Simulation summary

| Formula | Symmetry | Case | Functional | Remark | Result | experiment |
|---|---|---|---|---|---|---|
| Si(110), with one H on each top Si atom, after adsorbing 3.2 HCl per nm² | - | 1.25 nm² cell | r2SCAN+rVV10 | a rebuilt layer, which a real surface needn't reach | mean net atomic charge (Bader) of added H with 1 Si neighbours -0.66 e; average H–Si distance for added H with 1 bonded Si neighbours 1.481 Å | - |
| C96H54 model of a-C:H at 36 at% H | - | one N2 molecule, TS geometry, diffusion bottleneck of a single cell, 26-atom C ring, center 1.4 Å from the nearest atom of the guest-free host, shortest contact d(N–H) = 1.69 Å | r2SCAN+rVV10 | the glass is a bond-switching model; for the intact gas, which may also react with the glass | maximum guest harmonic frequency in the frozen-host approximation 2390 1/cm; 2nd largest harmonic wavenumber of the guest species with the host immobilized 460 1/cm; 3rd highest harmonic frequency from the guest-only partial Hessian 380 1/cm; 4th highest harmonic frequency from the guest-only partial Hessian 240 1/cm; 5th highest harmonic frequency from the guest-only partial Hessian 200 1/cm | - |
| amorphous SiO2 with 4.1 OH per nm² | - | reaction O-H* + RuO4 → O-RuO3(OH)* at a full inhibitor layer of octylphosphonic acid (bound by OctPO3H2 + OH* → PC8H18O3* + H2O; 4.1 per nm²), less one molecule per cell,, 1.45 nm² cell | HSE06-D3(BJ)//r2SCAN+rVV10 | not checked against measurements; an unconfirmed saddle; one patch of a glass that a learned potential made; the reference layer relaxed to a lower form; the slab has a lower form | apparent activation energy relative to the separated reactants 1.07 eV; activation barrier from the adsorbed state 1.65 eV; ΔE‡ shift of the TS level by the inhibitor (inhibited − uninhibited, best site on each) 0.27 eV | - |
| tetragonal (P42/nmc) Hf0.5Zr0.5O2 co-doped with Gd on 3.12% and Sc on 3.12% of the cation sites, with compensating vacancies on 1.56% of the O sites | - | fully relaxed, single Hf15Zr15GdScO63 SQS | DFT (PBEsol) | not checked against measurements | smallest pseudocubic lattice constant 5.067 Å; intermediate-length cell edge in the pseudocubic setting 5.069 Å; largest of the three pseudocubic cell lengths 5.161 Å | - |
| O vacancy with added NH near the interface of amorphous Al2O3 on bixbyite In2O3(001) | - | 0.1 angstroms inside the Al2O3 (amorphous) from interface 1 | TASK | one site in one model; one charge is only metastable; the same calculation in HSE06 missed its lab check | ε(+2/+1) − E_VBM of bixbyite In2O3 -0.16 eV | - |
| dipolar dissociation (DD) channel e⁻ + SnClBr → Br⁻ + [SnCl]⁺ + e⁻ (gas phase) | - | - | r2SCAN-D4//ωB97X-D3(BJ) | not checked against measurements | 0 K thermochemical limit for the reaction 7.37 eV | - |
| gaseous HfCl(NH2)3 | - | name: triamidochlorohafnium | CCSD(T)//ωB97X-D3(BJ) | not checked against measurements | ionization energy without geometry relaxation 9.70 eV; adiabatic ionization energy (AIE) 8.83 eV | - |
| non-crystalline InGaZnO4 | - | O atom (of a hydroxyl; neighbours Zn at 1.94 Å (which has 4 O), In at 2.14 Å (6 O), Zn at 2.14 Å (5 O); H at 0.986 Å; 0.99 Å from the defect) at interstitial H (charge +1; as a hydroxyl; nearest metals In at 2.4 Å, Zn at 2.5 Å, Zn at 2.6 Å, In at 2.6 Å and Ga at 2.7 Å), spectral broadening 1 eV, measured ZnO peak used as the energy calibration standard | LAK with a full core hole on r2SCAN geometries | such values missed their lab check; a learned potential made the glass | onset energy of the oxygen K-edge NEXAFS spectrum at the 0.25 Mb level 534.11 eV; O K-edge XAS centroid (528–548 eV) 539.54 eV; 1st peak energy in O K-XANES (of 2 peaks) 536.1 eV; photon energy of O K-edge absorption peak 2 of 2 538.4 eV | - |
| rock-salt Ga0.75Sc0.25N doped with 8.33 at.% La (cation basis) | - | fully relaxed, single Ga32Sc12La4N48 SQS | r2SCAN+rVV10 | - | CN_eff(N) 4.3; mean bond length at N sites 2.086 Å | - |
| gas-phase reaction TeH(NiPr2) → Te + HNiPr2 | - | - | CCSD(T)//PBE0-D3(BJ) | not checked against measurements; spin-orbit coupling is treated only roughly | enthalpy change of the reaction at 298 K 45.6 kJ mol⁻¹ | - |
| amorphous In-Ga oxide (In:Ga = 1:2) | - | O atom (bonded to 2 In and 1 Ga at 1.86 to 2.21 Å), defect-free, quenched sample 2 | r2SCAN meta-GGA | such values missed their lab check; a learned potential made the glass; the sign means little, as η is near 1 | oxygen-17 quadrupolar coupling C_Q 5.93 MHz; electric-field-gradient (EFG) asymmetry η 0.92 | - |
| PbSe2Ta | P-6m2, hexagonal | - | DFT (PBEsol) | the lattice has imaginary phonons at 295 K in one or more functionals | cell length a 3.423 Å; c-axis lattice parameter 9.346 Å | a = 3.44, c = 9.35 Å (diffraction) |